hexagonal Ge<sub>3</sub>C [P6<sub>3</sub>mc] by GFN1-xTB (tight binding) -> elastic modulus C<sub>44</sub> 36.30 GPa, Poisson's ratio (Voigt–Reuss–Hill average) 0.339, estimated Vickers hardness (empirical correlation) 5.074 GPa, longitudinal acoustic velocity (polycrystalline average) 5.183 km/s, isotropic aggregate V<sub>S</sub> 2.558 km/s, Debye temperature from elastic wave velocities 322.8 K
ScTi6Sn6 [P6/mmm] by SevenNet-0 (machine-learned potential) -> elastic modulus C<sub>44</sub> 35.66 GPa, Poisson's ratio (Voigt–Reuss–Hill average) 0.370, longitudinal acoustic velocity (polycrystalline average) 4.295 km/s, isotropic aggregate V<sub>S</sub> 1.951 km/s, Debye temperature from elastic wave velocities 237.8 K
hexagonal Al<sub>3</sub>Ti<sub>4</sub>C<sub>6</sub> [P6<sub>3</sub>/mmc] by MACE-MPA-0 (machine-learned potential) -> elastic modulus C<sub>44</sub> 143.1 GPa, Poisson's ratio (Voigt–Reuss–Hill average) 0.245, longitudinal acoustic velocity (polycrystalline average) 10.04 km/s, isotropic aggregate V<sub>S</sub> 5.837 km/s, Debye temperature from elastic wave velocities 873.4 K
AlCo [Pm-3m], on the lattice of TiCo by PBE -> elastic modulus C<sub>44</sub> 88.32 GPa, maximum site-projected spin moment 0.000 μ_B, Poisson's ratio (Voigt–Reuss–Hill average) 0.213, longitudinal acoustic velocity (polycrystalline average) 5.773 km/s, isotropic aggregate V<sub>S</sub> 3.487 km/s, Debye temperature from elastic wave velocities 484.4 K [experimental value: unstrained AlCo (Pm-3m): Debye temperature 630 K (calorimetric, adiabatic low-temperature calorimetry)]
trigonal GeSi<sub>3</sub> [P3m1] by GFN1-xTB (tight binding) -> elastic modulus C<sub>44</sub> 32.01 GPa
In3ScO6 [R3] by SevenNet-l3i5+D3(BJ) (machine-learned potential) -> elastic modulus C<sub>44</sub> 62.92 GPa, Poisson's ratio (Voigt–Reuss–Hill average) 0.330, longitudinal acoustic velocity (polycrystalline average) 6.224 km/s, isotropic aggregate V<sub>S</sub> 3.136 km/s, Debye temperature from elastic wave velocities 448.7 K
WZ InAs by GFN1-xTB (tight binding) -> elastic modulus C<sub>44</sub> 11.51 GPa, Poisson's ratio (Voigt–Reuss–Hill average) 0.371, estimated Vickers hardness (empirical correlation) 2.248 GPa, longitudinal acoustic velocity (polycrystalline average) 3.603 km/s, isotropic aggregate V<sub>S</sub> 1.630 km/s, Debye temperature from elastic wave velocities 180.0 K [experimental value: InAs (F-43m): Poisson's ratio 0.28 (polycrystal), Knoop hardness 381 kgf/mm² (300 K), longitudinal speed of sound 4.35 km/s, transverse speed of sound 2.35 km/s, Debye temperature 248 K]
Ti3NbCo8 [P-4m2] by PET-OMat-S (machine-learned potential) -> elastic modulus C<sub>44</sub> 113.7 GPa
Al3P3N8 [R-3m] by PET-OMAD-S (machine-learned potential) -> elastic modulus C<sub>44</sub> 212.3 GPa
L12 Zn<sub>3</sub>Ti by PBE -> elastic modulus C<sub>44</sub> 74.45 GPa, Poisson's ratio (Voigt–Reuss–Hill average) 0.310, longitudinal acoustic velocity (polycrystalline average) 4.836 km/s, isotropic aggregate V<sub>S</sub> 2.535 km/s, Debye temperature from elastic wave velocities 341.7 K
face-centered cubic Ru by PBEsol -> elastic modulus C<sub>44</sub> 265.9 GPa, Poisson's ratio (Voigt–Reuss–Hill average) 0.256, longitudinal acoustic velocity (polycrystalline average) 6.973 km/s, isotropic aggregate V<sub>S</sub> 3.992 km/s, Debye temperature from elastic wave velocities 556.2 K [experimental value: Ru (P63/mmc): Debye temperature 555 K (compiled low-temperature limit); Ru (hcp, P63/mmc): Poisson's ratio 0.251, longitudinal speed of sound 6530 m/s (293 K), transverse speed of sound 3740 m/s]
tetragonal HgCdSe<sub>2</sub> [P-4m2] by PBE (remark: doubtful) -> elastic modulus C<sub>44</sub> 20.68 GPa, Poisson's ratio (Voigt–Reuss–Hill average) 0.357, longitudinal acoustic velocity (polycrystalline average) 3.109 km/s, isotropic aggregate V<sub>S</sub> 1.466 km/s, Debye temperature from elastic wave velocities 157.8 K
L12 Pd<sub>3</sub>Pt by PBE -> elastic modulus C<sub>44</sub> 71.65 GPa, Poisson's ratio (Voigt–Reuss–Hill average) 0.375, longitudinal acoustic velocity (polycrystalline average) 4.306 km/s, isotropic aggregate V<sub>S</sub> 1.926 km/s, Debye temperature from elastic wave velocities 260.4 K
trigonal GeSSe [P3m1] by PBE+D3 -> elastic modulus C<sub>44</sub> 9.08 GPa
tetragonal YBaAs [I4/mmm] by SevenNet-l3i5 (machine-learned potential) -> elastic modulus C<sub>44</sub> 13.80 GPa
rhombohedral CdAu<sub>4</sub>La<sub>2</sub>Ge [R-3m] by SevenNet-l3i5 (machine-learned potential) (remark: doubtful: it relaxed to a cell whose proportions differ from the given one's by over 8%) -> elastic modulus C<sub>44</sub> 4.99 GPa
rhombohedral NiCu<sub>5</sub>O<sub>8</sub> [R-3m] by MACE-MPA-0 (machine-learned potential) -> elastic modulus C<sub>44</sub> 32.73 GPa, Poisson's ratio (Voigt–Reuss–Hill average) 0.388, longitudinal acoustic velocity (polycrystalline average) 5.943 km/s, isotropic aggregate V<sub>S</sub> 2.539 km/s, Debye temperature from elastic wave velocities 393.4 K
Fe3PtNi3 [R3m] by EAM (force field) -> elastic modulus C<sub>44</sub> 44.75 GPa, Poisson's ratio (Voigt–Reuss–Hill average) 0.354, longitudinal acoustic velocity (polycrystalline average) 4.423 km/s, isotropic aggregate V<sub>S</sub> 2.103 km/s, Debye temperature from elastic wave velocities 310.3 K
tetragonal Co<sub>6</sub>MoTa [P4/mmm] by PET-OMat-S (machine-learned potential) -> elastic modulus C<sub>44</sub> 160.1 GPa, Poisson's ratio (Voigt–Reuss–Hill average) 0.271, longitudinal acoustic velocity (polycrystalline average) 5.909 km/s, isotropic aggregate V<sub>S</sub> 3.312 km/s, Debye temperature from elastic wave velocities 482.7 K
rock salt HfN [Fm-3m], at 10 GPa by LDA -> elastic modulus C<sub>44</sub> 134.9 GPa, Poisson's ratio (Voigt–Reuss–Hill average) 0.266, longitudinal acoustic velocity (polycrystalline average) 6.429 km/s, isotropic aggregate V<sub>S</sub> 3.630 km/s, Debye temperature from elastic wave velocities 543.8 K [experimental value: HfN (B1, Fm-3m) at ambient pressure: Debye temperature 421 K (calorimetric, computed per mole of metal atoms only, low-temperature specific heat); HfN (Fm-3m) at ambient pressure: Poisson's ratio 0.28 (sound velocity); HfN (rock salt, Fm-3m) at ambient pressure: C44 150 GPa]
rhombohedral In<sub>2</sub>LaBO<sub>6</sub> [R32] by MACE-MPA-0 (machine-learned potential) -> elastic modulus C<sub>44</sub> 15.96 GPa, Poisson's ratio (Voigt–Reuss–Hill average) 0.413, longitudinal acoustic velocity (polycrystalline average) 4.492 km/s, isotropic aggregate V<sub>S</sub> 1.727 km/s, Debye temperature from elastic wave velocities 247.1 K
cubic W [Im-3m] by PBEsol -> elastic modulus C<sub>44</sub> 151.6 GPa [experimental value: C44 151.4 GPa (single crystal)]
tetragonal AlIn<sub>6</sub>N<sub>7</sub> [I-4m2] by PET-OMAD-S (machine-learned potential) -> elastic modulus C<sub>44</sub> 77.57 GPa, Poisson's ratio (Voigt–Reuss–Hill average) 0.324, estimated Vickers hardness (empirical correlation) 8.344 GPa, longitudinal acoustic velocity (polycrystalline average) 5.690 km/s, isotropic aggregate V<sub>S</sub> 2.901 km/s, Debye temperature from elastic wave velocities 395.0 K
hexagonal Sn<sub>2</sub>CuCo [P-6m2] by PET-OMat-S (machine-learned potential) -> elastic modulus C<sub>44</sub> 53.51 GPa